{"compound": "VCo2Sn", "space_group": "Fm-3m", "method": "DFT (PBEsol)", "lattice parameter along the a axis [Å]": 5.937, "crystallographic density D_x [g/cc]": 9.128, "mean nearest-neighbour distance [Å]": 2.571, "shortest nearest-neighbor distance [Å]": 2.571, "measured": "a = 5.98 Å"}
{"compound": "ZrHf2Lu", "space_group": "P-6m2", "method": "DFT (PBEsol)", "lattice parameter along the a axis [Å]": 3.221, "lattice parameter c [Å]": 10.19, "crystallographic density D_x [g/cc]": 11.30, "mean nearest-neighbour distance [Å]": 3.125, "shortest nearest-neighbor distance [Å]": 3.096}
{"compound": "Mo2FeAgO8", "space_group": "P2", "method": "DFT (PBE)", "remark": "not the ground state", "lattice parameter along the a axis [Å]": 4.849, "b-axis lattice constant [Å]": 6.008, "lattice parameter c [Å]": 5.023}
{"compound": "beta-Ge3N4", "system": "point defect Bi_Ge, 1 out of 12", "method": "DFT (r2SCAN)", "lattice parameter along the a axis [Å]": 8.148, "lattice parameter c [Å]": 3.139, "mean distance between the dopant and its 4 nearest neighbours [Å]": 2.143, "atomic volume change ΔΩ/Ω_0 [%]": 4.069}
{"compound": "Sn4S5Se3", "space_group": "R3m", "system": "Sb substituting for Sn (next to 3 S and 3 Se), 25% Sb", "method": "DFT (r2SCAN)", "lattice parameter along the a axis [Å]": 7.490, "lattice parameter c [Å]": 18.61, "mean distance between the dopant and its 6 nearest neighbours [Å]": 2.701, "atomic volume change ΔΩ/Ω_0 [%]": 0.379}
{"compound": "SiGe5N8", "space_group": "Pm", "method": "DFT (PBEsol)", "lattice parameter along the a axis [Å]": 7.973, "b-axis lattice constant [Å]": 3.054, "lattice parameter c [Å]": 7.988}
{"compound": "ZrHfO4", "space_group": "Cmmm", "system": "point defect Y_Zr, 1 out of 4", "method": "DFT (PBEsol)", "lattice parameter along the a axis [Å]": 6.869, "b-axis lattice constant [Å]": 6.915, "lattice parameter c [Å]": 3.247, "mean distance between the dopant and its 6 nearest neighbours [Å]": 2.220, "atomic volume change ΔΩ/Ω_0 [%]": 2.540}
{"compound": "SiGe7", "space_group": "Cmm2", "system": "Al substituting for Ge (site 4 of 4), under -1% of biaxial strain in the (110) plane, 1 in 28", "method": "DFT (PBEsol)", "lattice parameter along the a axis [Å]": 7.913, "b-axis lattice constant [Å]": 8.051, "lattice parameter c [Å]": 5.595, "mean distance between the dopant and its 4 nearest neighbours [Å]": 2.440, "atomic volume change ΔΩ/Ω_0 [%]": 0.248}
{"compound": "ZrSe2", "system": "sheet", "method": "DFT (PBEsol)", "lattice parameter along the a axis [Å]": 3.742, "separation of the outermost nuclei along the surface normal [Å]": 3.159}
{"compound": "GeSiO4", "space_group": "P21/c", "method": "DFT (PBE)", "lattice parameter along the a axis [Å]": 5.169, "b-axis lattice constant [Å]": 4.370, "lattice parameter c [Å]": 5.168}
{"compound": "Sn3TiS3Se5", "space_group": "P3m1", "system": "point defect Ga_Sn (site 1 of 3), 1 out of 9", "method": "PBE+D3(BJ)", "lattice parameter along the a axis [Å]": 3.683, "lattice parameter c [Å]": 23.34, "mean distance between the dopant and its 6 nearest neighbours [Å]": 2.558, "atomic volume change ΔΩ/Ω_0 [%]": -2.213}
{"compound": "beta-Si3N4", "system": "point defect C_N (site 2 of 2), x_C = 12.5%", "method": "DFT (PBE)", "lattice parameter along the a axis [Å]": 7.694, "lattice parameter c [Å]": 2.965, "mean distance between the dopant and its 3 nearest neighbours [Å]": 1.808, "atomic volume change ΔΩ/Ω_0 [%]": 2.655}
{"compound": "Ni2Hf3Si3", "space_group": "Cmcm", "system": "point defect Ge_Si (next to 2 Ni), x_Ge = 8.33%", "method": "DFT (PBEsol)", "lattice parameter along the a axis [Å]": 3.812, "b-axis lattice constant [Å]": 9.775, "lattice parameter c [Å]": 12.82, "mean distance between the dopant and its 2 nearest neighbours [Å]": 2.443, "atomic volume change ΔΩ/Ω_0 [%]": 0.374}
{"compound": "cubic SrF2", "space_group": "Fm-3m", "method": "DFT (PBEsol)", "lattice parameter along the a axis [Å]": 5.764, "crystallographic density D_x [g/cc]": 4.356, "mean nearest-neighbour distance [Å]": 2.496, "shortest nearest-neighbor distance [Å]": 2.496, "measured": "a = 5.8 Å (300 K), density = 4.24 g/cm³ (fluorite)"}
{"compound": "A15 SnTa3", "system": "point defect Hf_Ta, x_Hf = 16.7%", "method": "DFT (PBEsol)", "lattice parameter along the a axis [Å]": 5.301, "mean distance between the dopant and its 14 nearest neighbours [Å]": 3.086, "atomic volume change ΔΩ/Ω_0 [%]": 2.153}
{"compound": "Ga2CO", "space_group": "P3m1", "method": "DFT (PBEsol)", "lattice parameter along the a axis [Å]": 3.301, "lattice parameter c [Å]": 5.224}
{"compound": "SrSi2", "space_group": "P4132", "system": "Ge substituting for Si, 1 in 16", "method": "DFT (r2SCAN)", "lattice parameter along the a axis [Å]": 6.557, "mean distance between the dopant and its 3 nearest neighbours [Å]": 2.461, "atomic volume change ΔΩ/Ω_0 [%]": 0.591}
{"compound": "Al4ZrNa", "space_group": "Pm", "system": "point defect Zn_Al (site 1 of 4), 1 out of 16", "method": "DFT (PBEsol)", "lattice parameter along the a axis [Å]": 5.097, "b-axis lattice constant [Å]": 2.975, "lattice parameter c [Å]": 7.711, "mean distance between the dopant and its 12 nearest neighbours [Å]": 2.986, "atomic volume change ΔΩ/Ω_0 [%]": -0.545}
{"compound": "IrRu", "space_group": "P-6m2", "method": "DFT (PBE)", "lattice parameter along the a axis [Å]": 2.737, "lattice parameter c [Å]": 4.352, "crystallographic density D_x [g/cc]": 17.25, "mean nearest-neighbour distance [Å]": 2.689, "shortest nearest-neighbor distance [Å]": 2.689}
{"compound": "Nb2PdO3S3", "space_group": "Cm", "method": "PBE+D3(BJ)", "lattice parameter along the a axis [Å]": 11.18, "b-axis lattice constant [Å]": 3.052, "lattice parameter c [Å]": 9.234, "crystallographic density D_x [g/cc]": 5.125, "mean nearest-neighbour distance [Å]": 2.163, "lattice parameter β (conventional cell) [degrees]": 116.1}
{"compound": "Zn3AgTiP4", "space_group": "P-43m", "system": "point defect Te_P, 1 out of 16", "method": "DFT (r2SCAN)", "lattice parameter along the a axis [Å]": 5.655, "mean distance between the dopant and its 5 nearest neighbours [Å]": 2.778, "atomic volume change ΔΩ/Ω_0 [%]": 1.628}
{"compound": "Mo2W2S5Se3", "space_group": "P3m1", "method": "r2SCAN+D3(BJ)", "lattice parameter along the a axis [Å]": 3.215, "lattice parameter c [Å]": 25.26}
{"compound": "Mo3WS4Te4", "space_group": "P3m1", "system": "point defect Cl_S (site 3 of 4), 1 out of 16", "method": "r2SCAN+rVV10", "lattice parameter along the a axis [Å]": 3.350, "lattice parameter c [Å]": 26.74, "mean distance between the dopant and its 3 nearest neighbours [Å]": 2.543, "atomic volume change ΔΩ/Ω_0 [%]": 0.487}
{"compound": "Bi2ScSbTe6", "system": "point defect Ga_Bi (site 2 of 2) in a sheet, 1 out of 4", "method": "DFT (PBEsol)", "lattice parameter along the a axis [Å]": 4.207, "b-axis lattice constant [Å]": 7.339, "separation of the outermost nuclei along the surface normal [Å]": 7.507, "mean distance between the dopant and its 6 nearest neighbours [Å]": 3.088, "relative variation of the area per atom [%]": -1.885}
{"compound": "antifluorite Li2O", "system": "point defect Pb_Li, 1 out of 16", "method": "DFT (PBEsol)", "lattice parameter along the a axis [Å]": 4.842, "mean distance between the dopant and its 4 nearest neighbours [Å]": 2.339, "atomic volume change ΔΩ/Ω_0 [%]": 17.75}
{"compound": "Li2SiO3", "space_group": "Cmc21", "method": "DFT (r2SCAN)", "lattice parameter along the a axis [Å]": 9.352, "b-axis lattice constant [Å]": 5.353, "lattice parameter c [Å]": 4.654, "crystallographic density D_x [g/cc]": 2.564, "mean nearest-neighbour distance [Å]": 1.718, "shortest nearest-neighbor distance [Å]": 1.596, "measured": "a = 9.36, b = 5.395, c = 4.675 Å (diffraction, on the paper's own axes), density = 2.52 g/cm³"}
{"compound": "SnC", "space_group": "P63mc", "system": "B substituting for C (site 2 of 2), 6.25% B", "method": "DFT (r2SCAN)", "lattice parameter along the a axis [Å]": 3.574, "lattice parameter c [Å]": 11.74, "mean distance between the dopant and its 4 nearest neighbours [Å]": 2.211, "atomic volume change ΔΩ/Ω_0 [%]": 0.894}
{"compound": "Si2GeSn", "space_group": "P3m1", "method": "DFT (PBEsol)", "lattice parameter along the a axis [Å]": 4.061, "lattice parameter c [Å]": 6.723, "crystallographic density D_x [g/cc]": 4.281, "mean nearest-neighbour distance [Å]": 2.429, "minimum pair distance r_min (H atoms omitted) [Å]": 2.359}
{"compound": "Bi2O2Se", "space_group": "I4/mmm", "method": "DFT (PBEsol)", "lattice parameter along the a axis [Å]": 3.873, "lattice parameter c [Å]": 12.15, "crystallographic density D_x [g/cc]": 9.634, "mean nearest-neighbour distance [Å]": 2.503, "average distance between Se and its 20 nearest neighbours [Å]": 3.521, "measured": "a = 3.89 Å (body-centred tetragonal layered, X-ray diffraction)"}
{"compound": "SnGe", "space_group": "Pm", "system": "point defect P_Ge (next to 2 Ge and 2 Sn), x_P = 25%", "method": "DFT (PBEsol)", "lattice parameter along the a axis [Å]": 5.828, "b-axis lattice constant [Å]": 4.478, "lattice parameter c [Å]": 8.544, "mean distance between the dopant and its 4 nearest neighbours [Å]": 2.516, "atomic volume change ΔΩ/Ω_0 [%]": -2.177}
{"compound": "B2 RhFe", "system": "point defect Ag_Rh, 1 out of 16", "method": "DFT (PBEsol)", "lattice parameter along the a axis [Å]": 2.969, "mean distance between the dopant and its 8 nearest neighbours [Å]": 2.613, "atomic volume change ΔΩ/Ω_0 [%]": 0.611}
{"compound": "WMoSe4", "space_group": "P-3m1", "system": "point defect As_Se (site 2 of 4), 1 out of 24", "method": "PBE+D3(BJ)", "lattice parameter along the a axis [Å]": 3.284, "lattice parameter c [Å]": 25.29, "mean distance between the dopant and its 3 nearest neighbours [Å]": 2.540, "atomic volume change ΔΩ/Ω_0 [%]": -0.576}